DFT results

compound & space group & case & theory & remark & WF [eV] & lab value \\
\hline
RuTeSe(010) slab & Pmn2₁ & slab thickness = 12.3 Å & PBE & - & 4.6 & - \\
ZrPI & - & Te_I center in a sheet, 25% Te substitution & r2SCAN+rVV10 & doubtful & 6.6 & - \\
CuSe & F-43m & (110) surface, 9.6 Å film & PBEsol & - & 5.7 & - \\
ordered Zr₀.₂₅Ti₀.₇₅N(010) slab & C2/m & slab thickness = 7.7 Å & PBEsol & - & 3.0 & - \\
ZrHfN(100) slab & Pmn2₁ & slab thickness = 6.6 Å & PBE & - & 3.2 & - \\
WNbO₄(100) slab & Cmmm & slab thickness = 3.5 Å & r2SCAN & - & 6.1 & - \\
CuAl₂ & - & slab model of the (101) surface, with a thickness of about 10 Å & r2SCAN & - & 4.6 & - \\
B2 CoFe(110) slab & Pm3̄m & slab thickness = 9.9 Å & vdW-DF-cx & - & 5.0 & - \\
CdI2-type vanadium ditelluride & - & nanosheet, 1 layer thick & LDA & - & 4.8 & VTe2 (P-3m1): work function = 4.7 eV (film, 1 layer, (001) face, 300 K, synchrotron photoemission) \\
WReS4 & Cm & sheet, 1 layer & LDA & - & 4.6 & - \\
MoTaN₂(100) slab & Imm2 & slab thickness = 4.3 Å & PBEsol & - & 4.0 & - \\
β-lithium aluminide(110) slab & Fd3̄m & slab thickness = 6.7 Å & PBE & - & 4.1 & - \\